Simulation summary

Task: estimate the PBE result for Pb2STe (R-3m).
Answer: volume 31.5 Å³ per atom

Task: estimate the PBEsol result for BAl2P3 (P3m1).
Answer: volume 17.5 Å³ per atom

As measured, TaVO5 (Pnma) has a volume of 16.19 Å³/atom (diffraction).
Q: What does PET-MAD-S 1.6 (machine-learned potential) give for TaVO5 (tantalum vanadium oxide) (P2/m)?
A: The volume is 12.3 Å³ per atom.

Task: estimate the PBE result for Mo2Re2ZnAl intermetallic (Cm) (+1.2% biaxial strain in the (100) plane).
Answer: volume 15.2 Å³ per atom

Q: What does PBEsol give for Co2Ni2SnGe (cobalt nickel tin germanide) (P3m1) (at 5 GPa)?
A: The volume is 12.0 Å³ per atom.

Q: What does LDA give for Pb3S2Se (P-3m1) (-0.8% biaxial strain in the (0001) plane)?
A: The volume is 25.7 Å³ per atom.

Measurements on unstrained AlAs (F-43m) find a volume of 22.67 Å³/atom (diffraction).
Task: estimate the PET-OMat-S (machine-learned potential) result for AlAs (aluminum arsenide) (+0.75% biaxial strain in the (001) plane).
Answer: volume 23.7 Å³ per atom

Task: estimate the PBEsol result for Mg5S4Te (R3m).
Answer: volume 24.4 Å³ per atom